Calculated properties

Crystal  Space group  Case  Theory  Remark  Result  measured
InB6N4Sb3  Imm2  -  MS-PBEl  doubtful: it includes the strain energy of another functional's geometry  formation enthalpy 0.67 eV per atom  -
tetragonal YNbO4  -  -2% biaxial strain in the (001) plane  DFT-r2SCAN  -  optical transition energy (median) 8.719 eV; elastic strain energy 11.76 meV per atom; average in-plane stress (tensile positive) -7.512 GPa  -
PuRuB4  Cmmm  +3% uniaxial strain along [010], other dimensions held  DFT-PBEsol  not the ground state  net magnetization 0.76 μB/atom  -
BaSr2CaTe4  P2/m  -  MACE-MPA-0 (machine-learned potential)  -  bulk modulus B 35 GPa  -
Pb4Sn4SeTe7  R3m  -  DFT-PBEsol  doubtful: the gap is so narrow that the bands may be inverted  m_e* 0.11 m_e  -
Ca4Sn2S3O5  Pm  -1% biaxial strain in the (001) plane  DFT-PBEsol  -  elastic strain energy 1.785 meV per atom; average in-plane stress (tensile positive) -1.508 GPa  -
NiMoSb2  P63/mmc  -  MACE-MPA-0 (machine-learned potential)  -  bulk modulus B 136 GPa  -
La3AgO6  P2/m  -  SevenNet-0+D3(BJ) (machine-learned potential)  -  bulk modulus B 97 GPa  -
CaRhF6  R-3  -  DFT (LDA)  -  N(E) within ~0.2 eV of E_F 0.914 states/eV per atom; degree of spin polarisation around E_F -95.22 %; maximum atom-resolved spin moment 0.644 Bohr magnetons  -
Pb3CdSe2Te2  R-3m  -  DFT-PBEsol  -  mean atomic volume 29.1 Å³ per atom  -
Sr3Pb3N2Bi2  P-3m1  at 2 GPa  mBEEF  doubtful: the gap is so narrow that the bands may be crossed or inverted  calculated smallest valence-to-conduction band gap at the same k-point 0.148 eV  -
BaSP2O8  C2/m  -  MACE-MPA-0 (machine-learned potential)  -  mean atomic volume 13.9 Å³ per atom  -
Pt2FeNi2Si2  C2/m  spins 120° spiral  DFT-PBEsol  -  maximum atom-resolved spin moment 1.823 Bohr magnetons; N(E) within ~0.4 eV of E_F 0.797 states/eV per atom  -
Si4Ge7C5  Pm  -  PET-OMat-S (machine-learned potential)  -  bulk modulus B 66 GPa  -
MnAlSn  P4/nmm  spins up-up-down-down  DFT-PBEsol  -  mean nearest-neighbour (NN) spacing 2.619 angstrom  -
MoS2  P-6m2  -  r²SCAN+D3(BJ)  -  lowest photon energy hν with α ≥ 10 μm⁻¹ 1.952 eV; reflectance R at λ = 589 nm 39.62 %; index of refraction n for 589 nm light 4.297; index of refraction n for 193 nm light 1.675; absorption index k at 193 nm 2.553  MoS2 (molybdenite, P63/mmc): refractive index 4.7 (at 589.3 nm)
Ru8Ni  I4/mmm  -  PET-OMat-S (machine-learned potential)  -  mean atomic volume 13.5 Å³ per atom  -
Fe2CoAl2Ga2  Fmmm  -1.5% biaxial strain in the (001) plane  DFT-PBEsol  -  calculated band gap E_g 0.00 eV  -
Zr6FeCd5  Immm  -  DFT-PBEsol  without LO-TO splitting  highest optical phonon frequency at Γ 214 cm^-1  -
WCo2  C2/m  -  vdW-DF-C09  doubtful: it includes the strain energy of another functional's geometry  formation enthalpy -0.02 eV per atom  -
Sc2IrRuCo4C2  I4/mmm  -  DFT-r2SCAN  -  N(E) within ~0.2 eV of E_F 0.448 states/eV per atom; degree of spin polarisation around E_F 3.90 %; maximum atom-resolved spin moment 1.289 Bohr magnetons  -
LaGa2  P6/mmm  -  PBEsol+SOC  -  N(E) within ~0.2 eV of E_F 0.568 states/eV per atom; average electron speed at the Fermi level 4.532 10⁵ m/s  -
Ca2Ti2SnO8  C2/m  -  r²SCAN+D3(BJ)-ATM  -  calculated band gap E_g 3.46 eV  -
Nb3MoC4  I4/mmm  -  PET-MAD-S 1.6 (machine-learned potential)  -  formation enthalpy -0.48 eV per atom  -
Cu3AsS4  P-43m  +3% uniaxial strain along [001]  DFT-r2SCAN  -  N(E) within ~0.2 eV of E_F 0.282 states/eV per atom; elastic strain energy 3.005 meV per atom; tension-positive uniaxial stress 1.723 GPa  -
NbCo3Si2  P4/mmm  -  PBEsol+DMFT  -  calculated band gap E_g 0.00 eV  -
wurtz-stannite MgCu2SiS4  -  +0.75% biaxial strain in the (100) plane  DFT-HSE06  -  calculated smallest valence-to-conduction band gap at the same k-point 3.066 eV; elastic strain energy 0.726 meV per atom; average in-plane stress (tensile positive) 0.903 GPa  unstrained MgCu2SiS4 (Pmn21): band gap 3.2 eV (powder, UV/Vis/NIR diffuse reflectance)
C3Si  Pmma  +1.5% biaxial strain in the (001) plane  DFT-HSE06  -  d_max from C to its first coordination shell 1.830 angstrom; (001) out-of-plane strain -0.641 %  -
La4PtSe3  Cmmm  -  PET-OMAD-S (machine-learned potential)  -  formation enthalpy -1.72 eV per atom  -
SnPt2S3Se3  P3m1  -  rVV10  -  mean atomic volume 21.9 Å³ per atom  -
CuIn2AlO5  P3m1  -  DFT-HSE06  -  calculated band gap E_g 0.00 eV  -
HfSc3Zn8  P3m1  -  DFT-PBEsol  -  mass density 7.192 g cm⁻³; mean nearest-neighbour (NN) spacing 2.679 angstrom; cell length a 5.186 angstrom; unit cell dimension c 8.292 angstrom; ⟨d_NN⟩ (Sc site, 16-fold coordination) 3.052 angstrom  -